{"formula": "Cs2NiAs2", "sg": "Cmcm", "xc": "r²SCAN", "mean atomic volume [Å³/atom]": 36.3}
{"formula": "xenotime-type LuPO₄", "lab value": "volume = 11.45 Å³/atom (diffraction)", "xc": "r²SCAN", "mean atomic volume [Å³/atom]": 11.5}
{"formula": "V₂OS₃", "sg": "P2₁/m, monoclinic", "xc": "r²SCAN+rVV10", "mean atomic volume [Å³/atom]": 16.8}
{"formula": "CuNiF₈", "sg": "C2/m, monoclinic", "xc": "r²SCAN", "mean atomic volume [Å³/atom]": 11.4}
{"formula": "Zn₂ZrGeN₄", "sg": "P3̄m1, trigonal", "xc": "r²SCAN", "mean atomic volume [Å³/atom]": 11.4}
{"formula": "Cu3AsO4", "sg": "I-42m", "case": "no spin", "xc": "r²SCAN+rVV10", "mean atomic volume [Å³/atom]": 11.8}
{"formula": "SrTiC", "sg": "P4/nmm, tetragonal", "xc": "r²SCAN", "mean atomic volume [Å³/atom]": 26.0}
{"formula": "SrY₃HfN₅", "sg": "P2₁/m, monoclinic", "xc": "r²SCAN", "mean atomic volume [Å³/atom]": 14.5}
{"formula": "C₅H₄O₃N₂S₂", "sg": "P1̄, triclinic", "lab value": "volume = 11.38 Å³/atom (293 K, diffraction)", "xc": "r²SCAN+rVV10", "mean atomic volume [Å³/atom]": 10.7}
{"formula": "VCrGe2", "sg": "P4mm", "xc": "r²SCAN", "mean atomic volume [Å³/atom]": 14.6}
{"formula": "ScCoIn₂", "sg": "Fm3̄m, cubic", "xc": "r²SCAN", "mean atomic volume [Å³/atom]": 18.7}
{"formula": "Pt₃S₂", "sg": "Immm, orthorhombic", "xc": "r²SCAN+rVV10", "mean atomic volume [Å³/atom]": 17.5}
{"formula": "SrSc₂IrO₆", "sg": "Pnma, orthorhombic", "xc": "r²SCAN", "mean atomic volume [Å³/atom]": 12.5}
{"formula": "Sc₂Ag₃Ge₃", "sg": "Imma, orthorhombic", "xc": "r²SCAN", "mean atomic volume [Å³/atom]": 18.2}
{"formula": "Ag2AlSn3Ge3", "sg": "Pmma", "xc": "r²SCAN", "mean atomic volume [Å³/atom]": 24.4}
{"formula": "Ca₁₀Ni₂₉H₃₄", "sg": "P4/mmm, tetragonal", "xc": "r²SCAN", "mean atomic volume [Å³/atom]": 9.2}